NaLi2ScBi2 (space group P-3m1) was studied in DFT (r2SCAN), where its ρ equals 6.10 g/cc, its decomposition energy (negative if stable) equals 30 meV/atom, its cohesive energy E_c equals 2.79 eV atom⁻¹ and its DOS at the Fermi level equals 0.09 per eV per atom.
Measurements on MgSO4 (Pnma) find a volume of 11.35 Å³/atom (293 K, diffraction). Within hybrid DFT (HSE06), MgSO4 (space group I-42m) is found to have an average volume per atom of 11.8 Å3/atom.